First-principles data

compound & space group & case & experiment & functional & remark & mean atomic volume [Å^3/atom] \\
\hline
AuCuHg2Si2 & F222 & - & - & vdW-DF & - & 19.6 \\
FeRhNi2 & F-43m & - & - & DFT (PBEsol) & - & 11.7 \\
spinel Y2CdS4 & Fd-3m & - & - & DFT-LDA & - & 24.0 \\
rock-salt cadmium monosulfide & Fm-3m & - & CdS (F-43m): volume = 24.81 Å³/atom (diffraction) & CHGNet 0.3.0 (machine-learned potential) & - & 20.8 \\
Zr2SiN4 & I-42d & - & - & DFT (PBE) & - & 12.8 \\
zinc monosulfide & P6222 & - & ZnS (16-layer polytype, P63mc): volume = 19.78 Å³/atom (diffraction) & rev-vdW-DF2 & - & 17.9 \\
Zn2ZrTiO6 & C2/m & -2% biaxial strain in the (001) plane & - & rigid-ion Morse (force field) & - & 12.2 \\
CaF2-type nickel disilicide & - & - & volume = 13.17 Å³/atom (diffraction) & DFT (PBE) & - & 13.4 \\
Mg2ZnCl6 & C2/m & - & - & PET-OMat-S+D3(BJ) (machine-learned potential) & - & 21.8 \\
ordered W0.5Mo0.5 & Ama2 & (010) in-plane biaxial strain of +1.2% & - & PET-OMAD-S (machine-learned potential) & - & 15.9 \\
tungstia & P-421m & - & WO3 (P21/c): volume = 13.22 Å³/atom (diffraction) & MACE-MPA-0 (machine-learned potential) & - & 14.5 \\
Ni3GeSi2 & Pm & - & - & r2SCAN meta-GGA & - & 11.9 \\
Hf4Fe2B & Fd-3m & - & - & DFT (PBE) & - & 16.7 \\
In2GaP3 & I-4m2 & - & - & DFT (PBE) & - & 24.5 \\
Ti2Ge2SeS & P4mm & - & - & PET-OMAD-S (machine-learned potential) & - & 15.9 \\
GaAlNP & P3m1 & - & - & PET-OMAD-S (machine-learned potential) & - & 15.4 \\
pyrochlore-type lanthanum zirconium oxide & - & -0.5% [111] uniaxial strain & unstrained La2Zr2O7 (Fd-3m): volume = 14.26 Å³/atom (diffraction) & DFT (PBEsol) & - & 14.0 \\
cubic barium metastannate & Pm-3m & - & volume = 13.87 Å³/atom (diffraction) & r2SCAN meta-GGA & doubtful: the pseudopotential, basis or grid may have caused an error & 14.2 \\
LiBiO2 & R-3m & - & LiBiO2 (Ibam): volume = 14.51 Å³/atom (diffraction) & revPBE+D3(BJ) & - & 13.1 \\
HfTaPtZn & P4mm & - & - & PET-MAD-S 1.6 (machine-learned potential) & - & 17.1 \\
BaMg2P2 & P-3m1 & - & - & MACE-MPA-0+D3(BJ) (machine-learned potential) & - & 24.1 \\
MnFe3 & P4/mmm & - & - & MEAM (force field) & - & 11.8 \\
Nb5C6 & P63/mcm & - & - & PET-OMat-S (machine-learned potential) & - & 12.2 \\
ordered In0.5Ga1.5O3 & R3 & (0001) in-plane biaxial strain of +1% & - & DFT (PBEsol) & - & 10.6 \\
rutile TaO2 & P42/mnm & - & TaO2 (I41/a): volume = 11.31 Å³/atom (diffraction) & CHGNet 0.3.0 (machine-learned potential) & - & 12.0 \\
nickeline (NiAs) & P63/mmc & - & volume = 14.07 Å³/atom (diffraction) & DFT (PBE) & - & 14.7 \\
TaMoSe2Te2 & P3m1 & - & - & PBE+D3(BJ) & - & 22.8 \\
Mg4SSe3 & Pm & - & - & SevenNet-0 (machine-learned potential) & - & 26.0 \\
AlH3 & R-3c & +2% uniaxial strain along [0001] & unstrained AlH3 (Pnnm): volume = 9.52 Å³/atom (293 K, diffraction) & r2SCAN meta-GGA & - & 8.3 \\
ordered SrHf0.5Ti0.5O3 & Amm2 & - & - & SevenNet-0 (machine-learned potential) & - & 13.5 \\
FePtSi4 & R-3m & - & - & r2SCAN meta-GGA & - & 14.1 \\
ordered Hf1.5Ti1.5N2O3 & Cm & (001) in-plane biaxial strain of +1.2% & - & r2SCAN meta-GGA & - & 12.9 \\